Calculated properties

When TiSiO4 (titanium orthosilicate) in Pmn21, No. 31 is calculated with PBE+U, the hole mass (harmonic mean over directions) is 1.722 m_e.
When the hexagonal zinc telluride(10-10) surface in P63mc, No. 186 (11.1 Å thin film) is calculated with PBE0@PBE, the electron affinity is 2.7 eV. In the lab, ZnTe (F-43m) shows an electron affinity of 3.5 eV (approximate value).
We ran DFT (PBEsol) on the L11 NiCu(10-10) surface in R-3m, No. 166 (5.0 Å thin film) and found that its work function is 4.9 eV.
When K8Ag2Au2BiSb3 in Cm, No. 8 is calculated with HSE06@PBE, the calculated band gap is 1.6 eV.
When the (010) surface of PtAuSn8 in C222 (17.6 Å film) is calculated with r2SCAN meta-GGA, the calculated band gap is 0.0 eV.
We ran r2SCAN+rVV10 on Tl2SnCl6 in I4/mmm and found that its mean electron mass is 0.43 m_e.
When V_C^0 (site 1 of 4) in Ti4Mo4C5 in Cm, No. 8 (26-atom cell, chemical potentials of the pure elements) is calculated with r2SCAN meta-GGA (remark: doubtful: it includes the strain energy of another functional's geometry), the defect formation energy is 2.2 eV.
When Co3Fe3P4 in Pmm2, No. 25 is calculated with DFT (PBE), the energy of formation is -0.4 eV/atom.
When the ordered In0.5Ga0.5As(11-20) surface in P3m1, No. 156 (6.3 Å thin film) is calculated with DFT (PBEsol), the ionization energy is 5.3 eV.
We ran AM05 on the L12-ordered CoPd3(1 1 1) surface (6.7 Å thin film) and found that its density of states within about 0.2 eV of the Fermi level is 1.573 states/eV per atom, its spin polarisation near the Fermi level is -75.29 % and its largest spin moment on one atom is 2.151 μB.
We ran DFT (PBE) on the (010) surface of TaNbO5 in Cm (3.8 Å film) and found that its calculated band gap is 2.8 eV.
We ran PET-OMat-S+D3(BJ) (machine-learned potential) on the ordered In0.5Ga0.5P0.5As0.5(11-20) surface in R3m, No. 160 (6.2 Å thin film) and found that its surface energy is 0.8 J/m2.
When a sheet of Zr2Se2TeS is calculated with DFT (PBE) (remark: doubtful: it includes the strain energy of another functional's geometry), the energy of mixing from ZrSeTe and ZrSeS as such sheets is 4.876 meV/atom.
When the dhcp aluminum(0001) surface in P63/mmc, No. 194 (11.6 Å thin film) is calculated with PBE+D3, the work function is 4.1 eV. Measurements on Al (Fm-3m) find a work function of 4.28 eV (clean metal electrode).
We ran DFT (PBE) on the SnSi2(1 0 0) surface in I-4m2, No. 119 (6.2 Å layer with hydrogen surface passivation) and found that its distance between the film's outermost nuclei other than H is 4.206 Å and its shortest distance between two atoms other than H is 2.358 Å.
We ran DFT (PBEsol) on Ni_Ir (site 1 of 2) in ZrMoIr2Si2 in Pmn21, No. 31 (1 of 8 replaced) and found that its density of states within about 0.4 eV of the Fermi level is 0.528 states/eV per atom.
We ran DFT (PBEsol) on Co substituting for Pt (site 3 of 4) in NbMoPt4Si6 in Pm (1 in 8) and found that its density of states within about 0.4 eV of the Fermi level is 0.288 states/eV per atom.
When a sheet of α-GeSe in Pnma (2 layers) is calculated with DFT (PBEsol), the electron affinity is 3.6 eV. Experimentally, GeSe (Pnma) has an electron affinity of 4.27 eV (ionisation energy less the band gap).
We ran MS2 on V_Ta^0 (site 2 of 2) in ordered Ta0.75Nb0.25C in P-6m2, No. 187 (32-atom cell, chemical potentials of the pure elements) (remark: doubtful: it includes the strain energy of another functional's geometry) and found that its defect formation energy is 4.1 eV.
When the (100) surface of YPd2Sb2 in P4/nmm (4.5 Å film) is calculated with r2SCAN+rVV10, the density of states within about 0.2 eV of the Fermi level is 0.317 states/eV per atom.
We ran DFT (PBE) on a sheet of NbSSe in R3m (4 layers) (remark: doubtful) and found that its work function is 5.9 eV.
When P_Te in TeSe5 in C2, No. 5 (1 in every 6, with +1.5% equibiaxial strain parallel to (010) in the ordered crystal's frame) is calculated with TPSS (remark: doubtful: it includes the strain energy of another functional's geometry), the substitution energy is 0.6 eV.
We ran PET-OMat-S (machine-learned potential) on ordered Hf0.5Zr0.5N in C2/m, No. 12 and found that its bulk modulus is 245 GPa.
We ran DFT (PBE) on the Cu3Zn(11-20) surface in R-3m, No. 166 (6.4 Å thin film) (remark: doubtful: it includes the strain energy of another functional's geometry) and found that its surface energy is 1.3 J/m2.